Crystal  Space group  System  Method  Remark  Result  expt.
CuO7S2  P-1  at a pressure of 9 GPa  LDA+U  -  largest atomic spin magnetic moment 0.721 μB  -
C12Na  -  2D slab  r²SCAN+rVV10  -  DOS within ~0.2 eV of EF 0.186 states/eV per atom  -
Hf4ZrIr5  P4/mmm  -  MS-B86bl  -  computed band gap Eg 0.0 eV  -
AuCu3-type Al3Pu  -  +4.5% (001) biaxial strain, out-of-plane dimension fixed  vdW-DF-cx+SOC  -  net magnetic moment μ 0.0 Bohr magnetons per atom  -
GaMn2Ta  Fm-3m  -  r²SCAN  -  net magnetic moment μ 1.3 Bohr magnetons per atom  -
Li2SrGeSe4  I-42m  -  PBEsol  -  E_form -1.1 eV atom⁻¹  -
CsGeS5Ta  P-1  -  r²SCAN  -  cell volume per atom 27 A^3/atom  -
FeCo2Ga3  P4/mmm  -  SevenNet-0 (machine-learned potential)  -  E_form -0.2 eV atom⁻¹  -
SnNBr  R-3m  -  rev-vdW-DF2  -  computed min. direct gap 0.541 eV  -
V4Pd5Pt3  C2  -  LDA  doubtful: it includes the strain energy of another functional's geometry  E_form -0.4 eV atom⁻¹  -
Sc2InTe  P63/mmc  on the lattice of Sc2InSe  LDA  -  DOS within ~0.2 eV of EF 0.598 states/eV per atom  -
Ti2MoSi2  P4/mbm  on the lattice of V2MoSi2  TPSS  -  DOS within ~0.2 eV of EF 0.434 states/eV per atom  -
AlC2GeNb4  P-6m2  -  mBEEF  -  E_form -0.6 eV atom⁻¹  -
C10H10O4S2  P-1  at 8 GPa  rVV10  -  cell volume per atom 8 A^3/atom  C10H10O4S2 (P-1) at ambient pressure: volume = 10.29 Å³/atom (296 K, diffraction)
tin(II) selenide  P63mc  -  r²SCAN+rVV10  -  single-crystal elastic constant C33 28.45 GPa; single-crystal elastic constant C44 12.29 GPa; VRH Poisson's ratio 0.257  SnSe (Pnma): Poisson's ratio = 0.37 (ultrasonic pulse echo)
Co3Mn  P63/mmc  -  PBEsol  doubtful: it relaxed to a cell whose proportions differ from the given one's by over 8%  cell volume per atom 10 A^3/atom  -